{"compound": "Ba3SrS4", "space_group": "Pm-3m", "method": "GGA-PBEsol", "calculated density [g/cc]": 4.241, "mean nearest-neighbour distance [angstrom]": 3.132, "lattice parameter along the a axis [angstrom]": 6.264, "mean bond length at the Ba site for 6-fold coordination [angstrom]": 3.132, "mean bond length at the Sr site for 6-fold coordination [angstrom]": 3.132}
{"compound": "Nb", "space_group": "Im-3m", "system": "at 3 GPa", "method": "GGA-PBEsol", "electronic DOS in a window of about ±0.2 eV centered on the Fermi energy [states/eV per atom]": 1.471, "Fermi velocity averaged over the Fermi surface [10⁵ m/s]": 5.776, "direction-averaged Drude plasma frequency [eV]": 9.529, "product of resistivity and electron mean free path, averaged over directions [10⁻¹⁶ Ω m²]": 3.801, "experiment": "Nb (Im-3m) at ambient pressure: plasma energy 7.91 eV (from infrared Drude fit, optical), product of resistivity and mean free path 3.7 10⁻¹⁶ Ω m² (the empirical constant of Goodman and Kuhn)"}